{"compound": "YFeRhSi₂", "space_group": "P4/nmm", "method": "r²SCAN", "elastic shear modulus [GPa]": 85, "modulus of elasticity [GPa]": 210}
{"compound": "InGa₃N₄", "space_group": "Pmc2₁", "method": "r²SCAN", "elastic shear modulus [GPa]": 94, "modulus of elasticity [GPa]": 241}
{"compound": "KTl₈SbTe₆", "space_group": "I4/m", "method": "r2SCAN+rVV10", "elastic shear modulus [GPa]": 14.4, "modulus of elasticity [GPa]": 36}
{"compound": "Be7BO7N", "space_group": "P3m1", "method": "r²SCAN", "elastic shear modulus [GPa]": 185, "modulus of elasticity [GPa]": 443}
{"compound": "orthorhombic NdCrO₃", "method": "r2SCAN+U", "elastic shear modulus [GPa]": 100, "modulus of elasticity [GPa]": 255}
{"compound": "Ti₂TaCN₂", "space_group": "Immm", "method": "r²SCAN", "elastic shear modulus [GPa]": 199, "modulus of elasticity [GPa]": 490}
{"compound": "Cr₂AlC MAX phase", "space_group": "P6₃/mmc", "method": "r²SCAN", "elastic shear modulus [GPa]": 134, "modulus of elasticity [GPa]": 317, "expt.": "shear modulus = 105 GPa (polycrystal, ultrasonic speeds of sound), Young's modulus = 278 GPa (polycrystal, 298 K, hot-pressed at 1400 C for 1 h)"}
{"compound": "Be₃P₂", "space_group": "I4₁/acd", "method": "r²SCAN", "elastic shear modulus [GPa]": 77, "modulus of elasticity [GPa]": 182}
{"compound": "TcAlC₂", "space_group": "P6₃/mmc", "method": "r²SCAN", "elastic shear modulus [GPa]": 216, "modulus of elasticity [GPa]": 523}
{"compound": "FeNi₂", "space_group": "Cmmm", "method": "r²SCAN", "elastic shear modulus [GPa]": 89, "modulus of elasticity [GPa]": 233}
{"compound": "Ti₂Sn", "space_group": "P6₃/mmc", "method": "r²SCAN", "elastic shear modulus [GPa]": 67, "modulus of elasticity [GPa]": 169}
{"compound": "HfVO₃", "space_group": "Pnma", "method": "r2SCAN+U", "elastic shear modulus [GPa]": 72, "modulus of elasticity [GPa]": 185}
{"compound": "Sr₃MnGe₄As₂", "space_group": "P-3m1", "method": "r²SCAN", "elastic shear modulus [GPa]": 29, "modulus of elasticity [GPa]": 73}
{"compound": "Ru2O5", "space_group": "Pbcm", "method": "r²SCAN", "elastic shear modulus [GPa]": 99, "modulus of elasticity [GPa]": 250}
{"compound": "TiVFe₂Ru₄", "space_group": "P4/mmm", "method": "r²SCAN", "elastic shear modulus [GPa]": 114, "modulus of elasticity [GPa]": 296}
{"compound": "ZnU₂O₆", "space_group": "P321", "method": "r²SCAN", "elastic shear modulus [GPa]": 54, "modulus of elasticity [GPa]": 143}
{"compound": "Y₃Cu₅", "space_group": "Cmcm", "method": "r²SCAN", "elastic shear modulus [GPa]": 18, "modulus of elasticity [GPa]": 50}
{"compound": "FeGaAl", "space_group": "Cm", "method": "r²SCAN", "elastic shear modulus [GPa]": 74, "modulus of elasticity [GPa]": 184}
{"compound": "breithauptite (NiSb)", "space_group": "P6₃/mmc", "method": "r2SCAN+rVV10", "elastic shear modulus [GPa]": 61.3, "modulus of elasticity [GPa]": 159}
{"compound": "Mn₂GeWO₆", "space_group": "P2₁/c", "method": "r2SCAN+U", "elastic shear modulus [GPa]": 81, "modulus of elasticity [GPa]": 215}
{"compound": "CuCo2O4", "space_group": "P-1", "method": "r2SCAN+U", "elastic shear modulus [GPa]": 68, "modulus of elasticity [GPa]": 180}
{"compound": "ZnMnSe2", "space_group": "I-42d", "method": "r²SCAN", "elastic shear modulus [GPa]": 21, "modulus of elasticity [GPa]": 56}
{"compound": "Y₂Cu₂O₅", "space_group": "Pna2₁", "method": "r2SCAN+U", "elastic shear modulus [GPa]": 54, "modulus of elasticity [GPa]": 143}
{"compound": "Nb5Fe3", "space_group": "Im-3m", "method": "r²SCAN", "elastic shear modulus [GPa]": 61, "modulus of elasticity [GPa]": 162}
{"compound": "SrBe₃O₄", "space_group": "P-62c", "method": "r²SCAN", "elastic shear modulus [GPa]": 85, "modulus of elasticity [GPa]": 214}
{"compound": "Fe₃O₄", "space_group": "P2/m", "method": "r2SCAN+U", "elastic shear modulus [GPa]": 61, "modulus of elasticity [GPa]": 164, "expt.": "Fe3O4 (magnetite, Fd-3m): Young's modulus = 219 GPa (mineral average); Fe3O4 (magnetite, inverse spinel, Fd-3m): shear modulus = 60.3 GPa (single crystal, VRH average from single-crystal constants, GHz ultrasonic interferometry)"}
{"compound": "Ba₂Co₅P₄", "space_group": "C2/m", "method": "r²SCAN", "elastic shear modulus [GPa]": 55, "modulus of elasticity [GPa]": 137}
{"compound": "NdCoGe", "space_group": "P4/nmm", "method": "r²SCAN", "elastic shear modulus [GPa]": 45, "modulus of elasticity [GPa]": 112}
{"compound": "LaMgGaTe₄", "space_group": "I-4", "method": "r2SCAN+rVV10", "elastic shear modulus [GPa]": 19, "modulus of elasticity [GPa]": 49}
{"compound": "Ta₆Nb₅Ir", "space_group": "Immm", "method": "r²SCAN", "elastic shear modulus [GPa]": 59, "modulus of elasticity [GPa]": 161}
{"compound": "CuO", "space_group": "P3121", "method": "r2SCAN+U", "elastic shear modulus [GPa]": 47, "modulus of elasticity [GPa]": 128, "expt.": "CuO (C2/c): shear modulus = 47 GPa (polycrystal, measured elastic data extrapolated to full density), Young's modulus = 125 GPa (polycrystal, measured elastic data extrapolated to full density)"}
{"compound": "Co₃Ni₄Pt", "space_group": "P-6m2", "method": "r²SCAN", "elastic shear modulus [GPa]": 92, "modulus of elasticity [GPa]": 243}